TiO2 [P3121], +1% uniaxial strain along [0001] | DFT-LDA (remark: doubtful) | hole mass (harmonic mean over directions): 1.611 m_e [measured: unstrained TiO2 (anatase, I41/amd): hole mass 0.8 m_e (298 K)]
Ta2CSi [R-3m] | PET-OMAD-S (machine-learned potential) (remark: without LO-TO splitting) | top optical phonon: 681 cm⁻¹
VSnS4 [Cmmm], at 2 GPa | AM05 | net moment: 0.17 μB per atom
α-LiGaO2, -1.5% strain along the [0001] axis, no transverse cell relaxation | PBE0@PBE | theoretical smallest direct gap: 6.644 eV [measured: unstrained LiGaO2 (Pna21): band gap 5.6 eV (powder, optical band gap)]
ZrSeTe, 2D sheet, biaxial strain ε∥ = +3% | DFT (r2SCAN) (remark: doubtful) | electron affinity: 4.86 eV
CdMnS2 [Cm], -2.4% strain along the [010] axis, no transverse cell relaxation | DFT-LDA | largest spin moment on one atom: 4.423 μB
PVSe4 [P-6m2] | PET-OMat-S (machine-learned potential) (remark: doubtful: it includes the strain energy of another functional's geometry) | energy of formation: -0.16 eV per atom
TiTaSi4 [P21/m], 67% unlike-species pairs, P21/m ordering | DFT-LDA | energy of formation: -0.52 eV per atom
ordered In0.75Ga0.25P [Pmm2], cell parameters taken from In3GaAs4 | MACE-MPA-0 (machine-learned potential) | shear modulus (Hill average): 27.57 GPa | Young's modulus (Hill average): 67.37 GPa | Poisson's ratio (Hill average): 0.222 | longitudinal speed of sound in a polycrystal: 4.416 km/s | transverse speed of sound in a polycrystal: 2.640 km/s | elastic Debye temperature: 285.6 K
MnFeAgGe [F-43m] | PET-OMat-S (machine-learned potential) (remark: without LO-TO splitting) | top optical phonon: 202 cm⁻¹
GeSn2 [P-3m1], at 4.5 GPa | DFT (PBE) | change in volume: -8.329 %
BiSbSe3, 2D sheet | DFT (PBE) | theoretical band gap: 0.63 eV
Hf3NbO8 [Amm2] | DFT (PBE) | volume: 11.3 Å³ per atom
hexagonal close-packed Ni | DFT (r2SCAN) (remark: doubtful) | net moment: 0.74 μB per atom [measured: Ni (Fm-3m): saturation moment per atom 0.62 μB (0 K)]
Al3GaP2As2 [Fmm2] | GW (G0W0@PBEsol) | theoretical smallest direct gap: 2.063 eV
MoS2, 2D sheet, biaxial strain ε∥ = -1.2% | DFT (r2SCAN) | mean distance to the nearest neighbour: 2.397 Å | height between the outermost atoms: 3.130 Å | shortest distance from S to its first shell of neighbours: 2.397 Å | longest distance from S to its first shell of neighbours: 2.397 Å